First-principles data

Calculations on Al$_3$In$_2$Sc$_3$N$_8$ (space group P3m1, no. 156) with r2SCANh+SOC yield a calculated maximum gap around the Fermi energy of 2.405 eV and a calculated energy gap between occupied and unoccupied states of 2.405 eV. With RS-DDH, we obtain for Co1 Na4 O4 (space group P-1, triclinic) (remark: not the ground state) a calculated maximum gap around the Fermi energy of 4.234 eV, a calculated energy gap between occupied and unoccupied states of 4.234 eV and a highest spin magnetic moment among all atomic sites of 3.206 μB. With GGA-PBEsol, we obtain for BiKSe$_2$ (space group R3m, no. 160) a calculated maximum gap around the Fermi energy of 0.950 eV and a calculated energy gap between occupied and unoccupied states of 0.950 eV. In experiments on BiKSe2 (R-3m), the band gap is 1.09 eV (powder, diffuse reflectance). Calculations on a neutral O vacancy (next to 3 Sc and 3 Zn) in Zn$_2$Sc$_2$O$_5$ (space group P$\bar{3}$m1, no. 164) (36-atom cell) with GW (G0W0@r2SCAN) yield a calculated maximum gap around the Fermi energy of 3.143 eV and a calculated energy gap between occupied and unoccupied states of 3.143 eV. With PBEsol0, we obtain for a neutral P-on-Al antisite defect (site 5 of 6) in Al$_6$P$_3$AsSb$_2$ (space group Pm, no. 6) (24-atom cell) a calculated maximum gap around the Fermi energy of 0.880 eV and a calculated energy gap between occupied and unoccupied states of 0.880 eV. With HSE, we obtain for a neutral O vacancy (6-fold site) in Mg$_6$SiO$_8$ (space group Fm$\bar{3}$m, no. 225) (60-atom cell) a calculated maximum gap around the Fermi energy of 3.895 eV and a calculated energy gap between occupied and unoccupied states of 3.895 eV. With GGA-PBEsol, we obtain for a neutral N vacancy (next to 2 Al, 1 Ga and 1 In) in Al$_5$Ga$_2$InN$_8$ (space group P$\bar{4}$m2, no. 115) (32-atom cell) a calculated maximum gap around the Fermi energy of 2.181 eV and a calculated energy gap between occupied and unoccupied states of 0.000 eV. With HSE, we obtain for a neutral In vacancy (site 2 of 3) in In$_6$P$_5$As (space group C2, no. 5) (36-atom cell) a calculated maximum gap around the Fermi energy of 1.039 eV and a calculated energy gap between occupied and unoccupied states of 0.000 eV. With rev-vdW-DF2, we obtain for theta-Al2O3 (space group C2/m) a calculated maximum gap around the Fermi energy of 4.738 eV and a calculated energy gap between occupied and unoccupied states of 4.738 eV. Experimentally, it has a band gap of 7.4 eV (θ). With HSE, we obtain for a Pd substitutional on Cu in CuYSrSe$_3$ (space group Cmcm, no. 63) (25% Pd) a calculated maximum gap around the Fermi energy of 1.627 eV and a calculated energy gap between occupied and unoccupied states of 0.000 eV. With HSE, we obtain for In3Ga2AlN6 (space group R3) a calculated maximum gap around the Fermi energy of 1.789 eV and a calculated energy gap between occupied and unoccupied states of 1.789 eV. With mBJ, we obtain for a neutral Cd-on-Zn antisite defect in ZnCdO$_2$ (space group P$\bar{4}$m2, no. 115) (32-atom cell) a calculated maximum gap around the Fermi energy of 1.571 eV and a calculated energy gap between occupied and unoccupied states of 1.571 eV. Calculations on Ag substituting for Cd (site 3 of 3) in CdHgSeTe (space group Cm) (16.7% Ag) with HSE yield a calculated maximum gap around the Fermi energy of 0.256 eV and a calculated energy gap between occupied and unoccupied states of 0.000 eV. Calculations on a neutral Nb-on-As antisite defect in AsNbO$_4$ (space group P$\bar{1}$, no. 2) (36-atom cell) with rVV10 yield a calculated maximum gap around the Fermi energy of 2.083 eV and a calculated energy gap between occupied and unoccupied states of 0.081 eV. Calculations on an Au substitutional on Ta in Ta$_2$Ca$_2$O$_7$ (space group Fd$\bar{3}$m, no. 227) (1 in 8) with B3LYP (remark: doubtful) yield a calculated maximum gap around the Fermi energy of 1.619 eV. With HSE, we obtain for a neutral H vacancy in K$_3$H$_2$F (space group I4/mmm, no. 139) (30-atom cell) a calculated maximum gap around the Fermi energy of 2.826 eV, a calculated energy gap between occupied and unoccupied states of 1.204 eV, a total magnetic moment per cell of 1 μB and a highest spin magnetic moment among all atomic sites of 0.021 μB.